First-principles data

RPBE predicts that the (010) face of SiO2 [Cc, no. 9] (slab thickness = 13.2 Å) has a calculated Eg (direct) of 1.743 eV. Measurements on bulk SiO2 (P42/mnm) find an optical gap of 8.75 eV (single crystal, 290 K, optical absorption threshold).
revPBE predicts that a neutral In-site vacancy (V_In) in scandium indium aluminum nitride (ScInAlN3) [P3m1, no. 156] (24-atom supercell, elemental reference states) (remark: doubtful: it includes the strain energy of another functional's geometry) has a ΔEf of 3.7 eV.